{"compound": "LiCrGe2O6", "space_group": "C2/c", "measured": "LiCrGe2O6 (P21/c): ordered moment = 2.33 μB (for Cr)", "method": "LDA+U", "maximum spin magnetic moment on a single atom [μ_B]": 2.818}
{"compound": "Cs2CuMnCl6(100) slab", "space_group": "I4/mmm", "system": "film thickness 3.6 Å", "method": "PBEsol+SOC", "maximum spin magnetic moment on a single atom [μ_B]": 3.652, "maximum on-site orbital magnetic moment (absolute value) [μ_B]": 0.003}
{"compound": "MgCu2O4", "space_group": "Imma", "method": "HISS", "maximum spin magnetic moment on a single atom [μ_B]": 0.811}
{"compound": "ScInCrF6", "space_group": "C2", "system": "(100) surface, 8.7 Å film", "method": "DFT-r2SCAN", "maximum spin magnetic moment on a single atom [μ_B]": 3.187}